At the r2SCAN+rVV10 level, C14H14N4O4 in P-1 shows a calculated smallest direct gap of 1.929 eV.
According to PBEsol0, B2PAs in Cm has a calculated smallest direct gap of 2.746 eV.
According to GW (G0W0@r2SCAN), Zn2STe in #122 has a calculated smallest direct gap of 2.831 eV.
According to DD-RSH-CAM, Hg2SiSe4 in #121 (at the lattice parameters of Hg2SiS4) has a calculated smallest direct gap of 1.966 eV.
At the PBEsol0 level, Zn4SbP3Br4 in #8 shows a calculated smallest direct gap of 1.771 eV.
At the DD-RSH-CAM level, ZnSnBr6 in #148 shows a calculated smallest direct gap of 2.187 eV.
According to HSE06+D3(BJ), Mo3SSe5 in #8 has a calculated smallest direct gap of 1.934 eV.
According to r2SCAN-L, Na2PtC6N6 in #162 has a calculated smallest direct gap of 5.493 eV.
At the HSE level, LaInS2 in #166 shows a calculated smallest direct gap of 2.702 eV.
According to DSH, NaLi2Rh3S6 in #148 has a calculated smallest direct gap of 2.494 eV.
At the HSE level, WAlO4 in #12 shows a calculated smallest direct gap of 2.401 eV and a median energy of the optical transitions of 7.563 eV.
According to vdW-DF-cx, bismuth trisulfide in #56 has a calculated smallest direct gap of 1.566 eV. As measured, Bi2S3 (Pnma) has a smallest direct gap of 1.7 eV (electrodeposited film).
At the OFR2 level, Te2O3F2 in #2 shows a calculated smallest direct gap of 3.524 eV.
At the LDA level, Li2HgGeS2Se2 in #42 (+1% (001) biaxial strain) shows a calculated smallest direct gap of 1.001 eV.
At the HSE level, Mg3Sn4GeO8 in #6 (at 4.5 gigapascals) shows a calculated smallest direct gap of 1.113 eV.
According to HSE, Zn4SnTe5 in Imm2 has a calculated smallest direct gap of 1.837 eV.
According to PBEsol+U, potassium hexafluorotantalate in #132 has a calculated smallest direct gap of 6.502 eV.
According to LDA, MgZn4S4Te in Imm2 has a calculated smallest direct gap of 1.124 eV.
According to GLLB-SC, LiAgIn2Se4 in #82 (+2% (100) biaxial strain) has a calculated smallest direct gap of 1.794 eV.
According to GGA-PBEsol, strontium indate in #40 has a calculated smallest direct gap of 1.303 eV. Measurements on SrIn2O4 (tunnel structure, Pnma) find a band gap of 3.6 eV.
According to LDA, platinum tetrafluoride in #109 (uniaxially strained by +0.75% along [110]) has a calculated smallest direct gap of 1.268 eV.
At the r2SCANh level, MgPbSnTe3 in #156 (uniaxially strained by +1.5% along [0001]) shows a calculated smallest direct gap of 1.167 eV.
At the GW (G0W0@r2SCAN) level, Cd5Hg2STe6 in Cm (+1.2% biaxial strain in the (001) plane) shows a calculated smallest direct gap of 0.951 eV.
According to revM06, anatase titania in #141 (-1.5% [100] uniaxial strain, lateral dimensions fixed) has a calculated smallest direct gap of 6.198 eV and a median energy of the optical transitions of 10.08 eV. When unstrained TiO2 (anatase, I41/amd) is measured, the smallest direct gap is 3.98 eV (experiment quoted from earlier work).
According to HSEsol, full-Heusler TiFe2Ge in Fm-3m has a calculated smallest direct gap of 1.701 eV.
At the HSE level, Pb2HgTe2Cl2 in #12 (remark: doubtful: it relaxed to a cell whose proportions differ from the given one's by over 8%) shows a calculated smallest direct gap of 2.119 eV.
At the AK13 level, Y3GaSe4S2 in #1 (+2.4% (001) biaxial strain) shows a calculated smallest direct gap of 2.574 eV.
According to GW (G0W0@r2SCAN), Mg4ZnS5 in #160 (uniaxially strained by +0.75% along [11-20]) has a calculated smallest direct gap of 4.432 eV.
According to TASK, C6H11NSe5 in #1 has a calculated smallest direct gap of 2.015 eV.
According to HSE, silver aluminum disulfide in #156 (+1.5% shear, axes [1-100] and [0001]) has a calculated smallest direct gap of 2.945 eV, a hole mass (harmonic mean over directions) of 0.659 m_e, an energy relative to the unstrained cell of 0.289 meV/atom and a shear stress of 0.337 GPa. Experiment gives unstrained AgAlS2 (chalcopyrite, I-42d) a band gap of 3.13 eV.
At the DD-r2SCANH level, Cu4Al2InBS8 in #5 (-0.5% (001) biaxial strain) shows a calculated smallest direct gap of 2.749 eV.
According to HSE, Ga6As3P2Sb in #8 has a calculated smallest direct gap of 1.091 eV and a median energy of the optical transitions of 3.996 eV.